DFT results

HSE06@PBE gives ordered In0.75Al0.25N [#156] a theoretical largest gap near EF of 1.253 eV and a theoretical highest occupied to lowest unoccupied eigenvalue gap of 1.253 eV.

HSE06 predicts that YScSi2O7 [C2] has a theoretical largest gap near EF of 6.765 eV and a theoretical highest occupied to lowest unoccupied eigenvalue gap of 6.765 eV.

PBE gives LiCl [Immm] (under +1.5% of biaxial strain in the (110) plane) a theoretical largest gap near EF of 6.360 eV and a theoretical highest occupied to lowest unoccupied eigenvalue gap of 6.360 eV. In the lab, unstrained LiCl (Fm-3m) shows a band gap of 9.33 eV.

optB88-vdW gives a neutral nitrogen self-interstitial (N_{i}) in boron nitride (BN) [#187] (36 atoms per supercell) a theoretical largest gap near EF of 3.938 eV and a theoretical highest occupied to lowest unoccupied eigenvalue gap of 0.000 eV. In the lab, undoped BN (P-6m2) shows an optical gap of 6.04 eV (deep-UV cryogenic micro-photoluminescence of the exciton).

PBEsol+D3 predicts that an arsenic-for-selenium substitution (As_{Se}) in zinc blende cadmium selenide (1 out of 16) has a theoretical largest gap near EF of 0.463 eV and a theoretical highest occupied to lowest unoccupied eigenvalue gap of 0.000 eV. In the lab, undoped CdSe (zinc blende, F-43m) shows a band gap of 1.71 eV.

HSE06 gives a neutral P vacancy in InAlPSb [R3m] (28-atom cell) (remark: doubtful: the step to a band edge, which was taken from another method's bands, may not hold here) a theoretical largest gap near EF of 0.358 eV and a theoretical highest occupied to lowest unoccupied eigenvalue gap of 0.000 eV.

HSE06@PBE gives Zr3GeO8 [I-42m] a theoretical largest gap near EF of 6.067 eV and a theoretical highest occupied to lowest unoccupied eigenvalue gap of 6.067 eV.

PBEsol gives ordered Sc0.5In0.5N [#10] a theoretical largest gap near EF of 1.555 eV and a theoretical highest occupied to lowest unoccupied eigenvalue gap of 1.555 eV.

PBEsol predicts that NaAg3Li4S4 [#215] has a theoretical largest gap near EF of 0.952 eV and a theoretical highest occupied to lowest unoccupied eigenvalue gap of 0.952 eV.

PBEsol gives SnSi6Ge7 [#146] (remark: doubtful: the k-points may have missed a band edge, or a crossing of bands) a theoretical largest gap near EF of 0.514 eV and a theoretical highest occupied to lowest unoccupied eigenvalue gap of 0.514 eV.

HSE06 gives N substituting for S in a sheet of WSSe (1 in 12) a theoretical largest gap near EF of 1.435 eV, a theoretical highest occupied to lowest unoccupied eigenvalue gap of 0.713 eV, a net spin magnetisation per cell of 1 μ_B and a maximum site-projected spin moment of 0.242 μ_B.

HSE06 gives a selenium-for-nitrogen substitution (Se_{N}) (site 2 of 8) in ordered Si1.5Ge1.5N4 [#6] (6.25% Se doping) a theoretical largest gap near EF of 1.822 eV, a net spin magnetisation per cell of 1 μ_B and a maximum site-projected spin moment of 0.312 μ_B.

r2SCAN predicts that rutile stannic oxide [#136] (ε_biaxial = +3%, strain plane (001)) has a theoretical largest gap near EF of 1.712 eV and a theoretical highest occupied to lowest unoccupied eigenvalue gap of 1.712 eV. In experiments on unstrained SnO2 (rutile, P42/mnm), the band gap is 3.54 eV (298 K, direct).

r2SCAN+D4 gives CdZn3Te4 [Pm] a theoretical largest gap near EF of 1.545 eV and a theoretical highest occupied to lowest unoccupied eigenvalue gap of 1.545 eV.

LDA predicts that TiSi4C5 [#160] has a theoretical largest gap near EF of 1.076 eV and a theoretical highest occupied to lowest unoccupied eigenvalue gap of 1.076 eV.

revPBE+D3(BJ) predicts that a nitrogen-for-oxygen substitution (N_{O}) (site 1 of 7) in Mg3Zn4O7 [#8] (14.3% N doping) has a theoretical largest gap near EF of 1.353 eV and a theoretical highest occupied to lowest unoccupied eigenvalue gap of 0.000 eV.

LAK gives a neutral tellurium antisite on the zinc site (Te_{Zn}) in zinc telluride (ZnTe) [#119] (biaxial ε∥ = -1% on (001), 32 atoms/cell) a theoretical largest gap near EF of 1.251 eV and a theoretical highest occupied to lowest unoccupied eigenvalue gap of 1.251 eV. Experiment gives undoped ZnTe (F-43m) a band gap of 2.26 eV (298 K).

LDA predicts that Ge substituting for B in a sheet of AlBN2 (1 in 8) has a theoretical largest gap near EF of 2.069 eV and a theoretical highest occupied to lowest unoccupied eigenvalue gap of 0.395 eV.

HSE06@PBE gives the neutral oxygen vacancy (V_{O}) (site 2 of 4) in ordered Mg0.25Zn0.75O [#156] (32 atoms per supercell) a theoretical largest gap near EF of 2.075 eV and a theoretical highest occupied to lowest unoccupied eigenvalue gap of 2.075 eV. Experiment gives Mg0.25Zn0.75O (alloy, P63mc) a band gap of 3.83 eV (film, optical absorption).

r2SCAN gives the neutral iodine vacancy (V_{I}) in CsGeBr2I [#6] (30 atoms per supercell) a theoretical largest gap near EF of 0.282 eV and a theoretical highest occupied to lowest unoccupied eigenvalue gap of 0.000 eV.

PBEsol gives a nitrogen-for-oxygen substitution (N_{O}) (4-fold site) in m-hafnium dioxide (12.5% N doping) a theoretical largest gap near EF of 2.812 eV and a theoretical highest occupied to lowest unoccupied eigenvalue gap of 0.108 eV. When undoped HfO2 (monoclinic, P21/c) is measured, the band gap is 6.0 eV (approximate).

HSE06@PBE gives a neutral thallium antisite on the gallium site (Tl_{Ga}) in a sheet of TlGaSSe (36 atoms per supercell) a theoretical largest gap near EF of 1.295 eV and a theoretical highest occupied to lowest unoccupied eigenvalue gap of 1.295 eV.

HSE06 predicts that a phosphorus-for-tellurium substitution (P_{Te}) in a sheet of platinum ditelluride (PtTe2) (4.17% P doping) has a theoretical largest gap near EF of 0.576 eV, a theoretical highest occupied to lowest unoccupied eigenvalue gap of 0.576 eV, a net spin magnetisation per cell of 1 μ_B and a maximum site-projected spin moment of 0.205 μ_B.

PBEsol gives Fe substituting for Ti (site 2 of 2) in HfTi2VO8 [Pm] (1 in 4) (remark: doubtful: the moment doesn't fit the electron count, so bands are partly filled on this k-mesh) a theoretical largest gap near EF of 1.014 eV and a theoretical highest occupied to lowest unoccupied eigenvalue gap of 0.000 eV.